Calculated properties

Within a fit to the RPA's screening (on r2SCAN's bands), cesium hydride (CsH) (Cmcm, No. 63) is found to have an inverse range of the screening of 1.15 Å⁻¹.
SrIn₄P (Cmcm, No. 63) was studied in r2SCAN meta-GGA, where its volume equals 28 Å³/atom.
Ca₂(CN₂)F₂ (C2/m, No. 12) was studied in HSE06 hybrid DFT, where its energy of formation equals -2.2 eV/atom.
Within a thermal average over PBEsol's bands (fitted to HSE06's), K₃Cu₃P₂ (R-3m, No. 166) (carriers: electrons) is found to have an electrons' conductivity mass of 0.44 mₑ.
PdCuSn₂ (P-3m1, No. 164) was studied in phonons alone in PBEsol, at 300 K, where its mean free path of electrons at 300 K equals 12.5 nm.
LiCaBO3 (P63/m) was studied in r2SCAN meta-GGA, where its electronic permittivity equals 2.72, its lowest optical vibration equals 118 cm⁻¹, its highest vibration at Γ, with the longitudinal shift equals 1356 cm⁻¹ and its polar coupling factor 1/ε∞ − 1/ε0 equals 0.231.
BaNb2O5 (Pmma) was studied in r2SCAN meta-GGA, where its volume equals 13 Å³/atom.
YIO₄ (P2/c, No. 13) was studied in HSE06 hybrid DFT (remark: without LO-TO splitting), where its top optical phonon equals 728 cm-1.
nitrogen trifluoride (NF₃) (P6₃mc, No. 186) was studied in BSE on r2SCAN, where its linear dichroism of the N K edge equals 13.795 Mb and its depth of the N K edge's first peak under the conduction band by the Bethe-Salpeter equation equals 9.3 eV.
Rb₂Se₂ (P-62m, No. 189) was studied in r2SCAN+rVV10, where its density equals 3.58 g/cm³, its energy above competing phases equals 14 meV/atom and its cohesive energy equals 2.87 eV/atom.
Within r2SCAN+rVV10, PbNi₂I₃Cl₃ (P3, No. 143) is found to have a net moment of 0.0 μB/atom.
Within r2SCAN meta-GGA, LaBeN₂ (C2/m, No. 12) is found to have a net moment of 0.0 μB/atom.
Within r2SCAN, of the electrons alone, at long wavelengths, hexagonal bismuth phosphate (P3₁21, No. 152) is found to have a refractive index of 1.846 and a birefringence of 0.090.
K2Li3Sb (P-3m1) was studied in r2SCAN meta-GGA, where its volume equals 37 Å³/atom.
Within r2SCAN meta-GGA, SrCaSi (Pnma, No. 62) is found to have an electronic permittivity of 12.17, a lowest optical vibration at Γ of 73 cm⁻¹ and a highest vibration at Γ, with the longitudinal shift of 277 cm⁻¹.
Pb2TeI2 (P3m1) (carriers: electrons) was studied in full matrix elements in PBEsol, on HSE06's bands, where its electron mobility from full matrix elements equals 180 cm²/(V s).
Within r2SCAN meta-GGA, barium thiocyanate (Ba(SCN)₂) (C2/c, No. 15) (gap: HSE06, wavelength: 589, thickness: 500) is found to have a theoretical Kane energy of the transition across the least direct gap of 0.06 eV.
Within GW (G0W0@r2SCAN), K₂HgTe₂ (Ibam, No. 72) is found to have a theoretical band gap of 2.4 eV.
SrNi₃Ge₂ (P6₃/mmc, No. 194) was studied in derived from a sum over the Fermi surface (r2SCAN on LDA's structure, without spin-orbit coupling), where its difference between the highest and the lowest plasma frequency equals 4.76 eV.
Within r2SCAN+rVV10, from the optical spectrum, HfTiCF2 (P3m1) is found to have a plasma energy of the free electrons of 3.78 eV.
Within r2SCAN meta-GGA, Er3GaS6 (Cmc21) (remark: 4f moments left out) is found to have a net moment of 0.0 μB/atom.
YBiO₂Br₂ (P4mm, No. 99) was studied in r2SCAN meta-GGA, where its density equals 6.34 g/cm³, its energy above competing phases equals 5 meV/atom and its cohesive energy equals 4.69 eV/atom.
As measured, SnO (P4/nmm) has a smallest direct gap of 2.27 eV. Within HSE06 hybrid DFT, tin monoxide (SnO) (Cmce, No. 64) is found to have a theoretical least direct gap of 2.50 eV.
Within DFT (PBEsol), BaSi (Cmcm) is found to have a phonon-limited resistivity at 300 K along the best direction of 29.03 μΩ cm, a ratio of the highest to the lowest resistivity by direction of 5.82, a phonon-limited resistivity at 77 K by Ziman's formula of 10.50 μΩ cm, a rise of the phonon-limited resistivity with temperature at 300 K of 0.36 % per K, a Drude lifetime of the electrons at 300 K of 19.2 fs and a plasma energy in PBEsol of 2.04 eV.
Within DFT (PBEsol), LaRhIn₅ (P4/mmm, No. 123) is found to have a phonon-limited resistivity at 300 K of 13 μΩ cm.
Experimentally, HfPtSn (F-43m) has a volume of 20.94 Å³/atom (diffraction). Within r2SCAN+rVV10, HfPtSn (F-43m, No. 216) is found to have a volume of 21 Å³/atom.
Within r2SCAN meta-GGA, Rb₃TaO₄ (R3m, No. 160) is found to have an energy of formation of -2.3 eV/atom.
Within r2SCAN meta-GGA, YCo₃Ge₂ (P6/mmm, No. 191) is found to have a root-mean-square Fermi velocity of 5.15 10⁵ m/s and a ratio of the highest to the lowest plasma frequency of 2.61.
Within r2SCAN meta-GGA, tantalum phosphide (TaP) (I4₁md, No. 109) is found to have a plasmonic quality −ε1/ε2 at 633 nm of 0.00, a reflectance at 633 nm of 47 %, a transmittance of daylight through a film 10 nm thick of 24 %, a contrast of the reflectance between polarisations at 633 nm of 2 points and a redness a* less yellowness b* of -1.
In the lab, Na2SnO3 (phase not stated) shows a formation enthalpy of -276 kcal/mol (298 K). Within r2SCAN+rVV10, sodium stannate (Na₂SnO₃) (C2/m, No. 12) is found to have an energy of formation of -2.0 eV/atom.
Within r2SCAN meta-GGA, HZO (HfZrO₄) (P2₁, No. 4) is found to have an energy of formation of -3.8 eV/atom.
2H-LiNbS₂ was studied in HSE06 with spin-orbit coupling, where its theoretical band gap equals 1.1 eV.